DFT results

With SCAN, we obtain for Al2W2O7 in C2/m, no. 12 an electronic DOS in a window of about ±0.4 eV centered on the Fermi energy of 0.245 states/eV per atom.

Calculations on Al3ScO6 in R-3, no. 148 with PBEsol yield a static ε_r of 35.

When Al7As4Sb3 (alloy, F-43m) is measured, the band gap is 1.64 eV (film, photocurrent spectrum). With DD-RSH-CAM, we obtain for Al7As4Sb3 in R3, no. 146 a computed electronic band gap of 1.9 eV.

With optB88-vdW, we obtain for LuSiO in R-3m, no. 166 an E_f of -2.3 eV per atom.